In the lab, Mg2Si (Fm-3m) shows a smallest direct gap of 2.27 eV (antifluorite, E0 transition at k = 0, tentative assignment, electroreflectance). With HSEsol, we obtain for Mg2Si in Fm-3m a calculated smallest direct gap of 2.518 eV.
Calculations on magnesium boronitride (Mg$_3$BN$_3$) in P4/mmm (+0.75% (100) biaxial strain) with PET-MAD-S 1.6 (machine-learned potential) yield a lowest optical phonon at the zone centre (negative if imaginary) of 152.0 cm⁻¹.
Calculations on Pd5AuIn4 in P4/mmm with MS-B86bl (remark: doubtful: it includes the strain energy of another functional's geometry) yield a formation energy of -0.5 eV per atom.
With DFT (r2SCAN), we obtain for SiPd$_2$ in I4/mmm (+3.38% shear, axes [100] and [001]) (remark: doubtful) a mean Fermi velocity of 8.265 10⁵ m/s.
Calculations on CuGe$_2$O$_5$ in P-1 with DFT (r2SCAN) yield a formation energy of -1.5 eV per atom.
With DFT-PBEsol, we obtain for Cs2PbHgCl6 in Fm-3m (-1.2% uniaxial strain along [111]) a calculated smallest direct gap of 2.152 eV.
Calculations on coronene (C$_{24}$H$_{12}$) (P = 1 GPa) with HSE06+D3(BJ) (remark: without LO-TO splitting) yield a highest zone-center phonon of 3249 cm⁻¹.
Calculations on LaPtAuGa2 in P4/nmm with PET-MAD-S 1.6 (machine-learned potential) yield a lowest optical phonon at the zone centre (negative if imaginary) of 39.51 cm⁻¹.
Calculations on Ca4Pd3PtZn2 in C2 with DFT (r2SCAN) yield a formation energy of -0.8 eV per atom.
With DFT-PBEsol, we obtain for Ti$_2$GeSiO$_8$ in I-4 (remark: doubtful) a hole mass (harmonic mean over directions) of 1.539 m_e.
Calculations on Zr$_5$W$_3$ in P4/mmm with DFT (r2SCAN) yield a formation energy of 0.2 eV per atom.
Calculations on Co$_3$Ni in I4/mmm with PET-OMat-S (machine-learned potential) (remark: without LO-TO splitting) yield a highest zone-center phonon of 251 cm⁻¹.
With optB88-vdW, we obtain for RuOCl$_2$ in Immm (P = 4 GPa) a volume of 17 Å³ per atom.
With DFT-PBEsol, we obtain for Ca$_3$SnGe$_5$P$_6$ in Cm a density of states within about 0.4 eV of the Fermi level of 0.123 states/eV per atom.
With DFT (r2SCAN), we obtain for ZrW3CrN5 in R3m (remark: doubtful) a density of states within about 0.2 eV of the Fermi level of 0.396 states/eV per atom.
Calculations on Fe$_3$Au$_2$ in P4/mmm (at the lattice parameters of Fe$_3$Ni$_2$) with DFT (r2SCAN) yield a density of states within about 0.2 eV of the Fermi level of 0.622 states/eV per atom, a spin polarisation near the Fermi level of -64.71 % and a largest spin moment on one atom of 2.826 μB.
In the lab, unstrained FeB (Pnma) shows an ordered moment of 1.1 μB (for Fe, 4 K, magnetisation) and a magnetic anisotropy constant of 0.4 MJ/m³ (an effective constant for the orthorhombic crystal, at room temperature). Calculations on iron monoboride (FeB) in Cmcm (uniaxial [010] strain of +1%) with DFT (LDA) yield a density of states within about 0.2 eV of the Fermi level of 0.850 states/eV per atom, a mean Fermi velocity of 2.379 10⁵ m/s, a spin polarisation near the Fermi level of -56.24 %, a largest spin moment on one atom of 1.131 μB, a magnetocrystalline anisotropy (positive for an easy axis) of 0.024 meV/atom and a magnetocrystalline anisotropy per volume (positive for an easy axis) of 0.491 MJ/m³.
Calculations on LiZrPdGa in P-43m with MACE-MPA-0 (machine-learned potential) (remark: without LO-TO splitting) yield a highest zone-center phonon of 445 cm⁻¹.
Calculations on Li$_2$MgI$_4$ in P2/m with hybrid DFT (HSE06) yield a volume of 31 Å³ per atom.
With DFT-PBEsol, we obtain for HgInGa$_4$Se$_8$ in P-42m a volume of 26 Å³ per atom.
Calculations on In4SnSe8 in R3m with r²SCAN-L (remark: doubtful: it includes the strain energy of another functional's geometry) yield a formation energy of -0.6 eV per atom.
With hybrid DFT (HSE06), we obtain for SrMnAgP in P4/nmm (remark: doubtful) a volume of 23 Å³ per atom.
Calculations on Ag3InP2O8 in C2/m with hybrid DFT (HSE06) yield an electron effective mass of 0.43 electron masses.
With DFT (r2SCAN), we obtain for Ti$_4$CrN$_4$ in I4/m (+2.4% (001) biaxial strain) a density of states within about 0.2 eV of the Fermi level of 0.523 states/eV per atom, a spin polarisation near the Fermi level of -0.23 %, a largest spin moment on one atom of 2.476 μB, an energy relative to the unstrained cell of 12.03 meV/atom and a mean in-plane stress, positive in tension of 6.935 GPa.
Calculations on SrLaScO$_4$ in I4mm with DFT-PBEsol yield a lowest optical phonon at the zone centre (negative if imaginary) of -65.62 cm⁻¹, a mean electronic relative permittivity of 4.703, a long-wavelength refractive index (mean over directions) of 2.169 and a birefringence (extraordinary less ordinary index) of 0.036.
With hybrid DFT (HSE06), we obtain for PuRuB4 in Cmmm (+3% uniaxial strain along [010], other dimensions held) (remark: not the ground state) a magnetic moment of 0.8 μB per atom.
Measurements on CuGaS2 (I-42d) find a hole mass of 0.69 m_e (single crystal, Hall-effect analysis). Calculations on chalcopyrite copper thiogallate with DFT-PBEsol yield a hole mass (harmonic mean over directions) of 0.346 m_e, a shear modulus (Hill average) of 38.03 GPa, a Young's modulus (Hill average) of 99.63 GPa, an elastic constant C11 of 118.2 GPa, an elastic constant C12 of 71.07 GPa and an elastic constant C13 of 72.11 GPa.
With MACE-MPA-0 (machine-learned potential), we obtain for Pt2MoTeSe5 in Cm (remark: doubtful: it relaxed to a cell whose proportions differ from the given one's by over 8%; without LO-TO splitting) a highest zone-center phonon of 249 cm⁻¹.
With PET-MAD-S 1.6 (machine-learned potential), we obtain for Sr$_2$SH$_2$ in P-3m1 (remark: without LO-TO splitting) a highest zone-center phonon of 912 cm⁻¹.
Measurements on CdS (hexagonal, P63mc) find a Poisson's ratio of 0.38 (293 K, polycrystal average from single-crystal data). Calculations on cadmium monosulfide (CdS) in P4$_2$/mnm with DFT-PBEsol yield an elastic constant C33 of 97.33 GPa, an elastic constant C44 of 13.14 GPa and a Poisson's ratio (Hill average) of 0.412.
With PBEsol+SOC, we obtain for Rh5Co7 in P3m1 a magnetic moment of 1.2 μB per atom.
When BaWO4 (I41/a) is measured, the formation enthalpy is -1703 kJ/mol (298 K). With hybrid DFT (HSE06), we obtain for BaWO4 in I41/amd a formation energy of -2.7 eV per atom.